First-principles data

- Ag2GeO3 (Cmc21): DFT-PBEsol V/N 14.0 A^3/atom
- BiTaS2Se2 (P3m1): DFT (LDA) DOS within ~0.2 eV of EF 0.710 states/eV per atom
- ScHf₃N₄ (Pm3̄m, #221): PET-OMat-S (machine-learned potential) formation energy -1.90 eV atom⁻¹
- ordered TiNiGe₀.₂₅Si₀.₇₅ (Pm, #6), pressurized to 16 GPa: DFT-PBEsol DOS within ~0.4 eV of EF 0.470 states/eV per atom
- HfGeO4 (Cmmm): SCAN hole conductivity effective mass (directional harmonic mean) 1.664 m0
- Fe₃TiO₆ (R3, #146), +1% biaxial strain parallel to (0001): SevenNet-0 (machine-learned potential) V/N 10.8 A^3/atom
- RuCo₂PdGe₂ (P6̄m2, #187), pressurized to 10 GPa: DFT-PBE V/N 12.8 A^3/atom
- ordered In₀.₇₅Ga₀.₂₅Sb₀.₂₅P₀.₇₅ (R3m, #160): GW (G0W0@PBE) calculated lowest direct bandgap 0.555 eV
- tetragonal TiPbO₃, -1% biaxial strain parallel to (001): PET-OMat-S (machine-learned potential) V/N 14.0 A^3/atom [lab value: unstrained TiPbO3 (P4mm): volume = 12.62 Å³/atom (298 K, diffraction)]
- ordered CuSe₀.₅Te₀.₅ (P6̄m2, #187): DFT (LDA) (remark: without LO-TO splitting) highest optical phonon frequency at Γ 198 cm^-1
- Ba₂AsVO₆ (P4/mmm, #123): DFT-PBE (remark: doubtful) DOS within ~0.2 eV of EF 0.185 states/eV per atom, spin polarisation of the electronic states near the Fermi level 17.69 %
- Pt2Co2GeSi3 (Pm), -1.2% biaxial strain in the (001) plane: DFT-PBEsol V/N 13.3 A^3/atom
- Ni₃Co₃Mn₂ (P4̄m2, #115), uniaxially strained by +1% along [001]: DFT-PBEsol net spin moment 1.19 μB/atom
- WSiC₂ (Pm, #6): DFT-r2SCAN V/N 11.6 A^3/atom
- SrSnTi2O6 (P4/mmm), at 2 GPa: DFT-PBEsol lattice constant a 3.888 Å, c 7.781 Å, density 5.621 g/cm^3, average nearest-neighbour interatomic distance 2.103 Å, minimum first-shell coordination distance d_min of Sr 2.733 Å, first-shell Sr bond distance (max.) 2.749 Å
- CaMg₂PBi (P3m1, #156): DFT-HSE06 calculated band gap 1.19 eV
- ordered Cd₀.₅Hg₀.₅S₀.₅Se₀.₅ (P3m1, #156): DFT-PBE wavenumber of the lowest-lying optical phonon at the Brillouin zone centre (negative if imaginary) 27.58 cm^-1
- ordered Ge₀.₅Si₀.₅O₂ (Cmmm, #65), uniaxially strained by +1.6% along [100]: PBE+D3 hole conductivity effective mass (directional harmonic mean) 1.393 m0, total energy per atom referenced to zero strain 3.080 meV atom⁻¹, axial stress under uniaxial loading (tensile positive) 6.816 GPa
- Hf2Zr2Si3Ge (Pm): DFT-PBE DOS within ~0.2 eV of EF 0.264 states/eV per atom
- ordered Mg₀.₅Zn₀.₅O (R3m, #160), uniaxially strained by +1.2% along [112̄0]: HSE06@PBE calculated band gap 3.31 eV [lab value: Mg0.5Zn0.5O (alloy): band gap = 4.5 eV (film, metastable solid solution)]
- Ag₃SBr (R3, #146): DFT-r2SCAN density 6.469 g/cm^3, average nearest-neighbour interatomic distance 2.583 Å, lattice constant a 6.765 Å, c 8.463 Å
- AlGaNP (P3m1, #156), uniaxially strained by -3% along [112̄0]: MACE-MPA-0+D3(BJ) (machine-learned potential) V/N 15.1 A^3/atom
- InAuPd₂ (Fm3̄m, #225), pressurized to 10 GPa: DFT (LDA) DOS within ~0.2 eV of EF 0.355 states/eV per atom, average vF 9.485 10⁵ m/s
- NbW3S8 (Pmm2), +1.2% uniaxial strain along [001]: PBE+D3(BJ) lattice constant a 3.183 Å, b 11.96 Å, c 5.599 Å, density 7.015 g/cm^3, average nearest-neighbour interatomic distance 2.415 Å, minimum first-shell coordination distance d_min of S 2.411 Å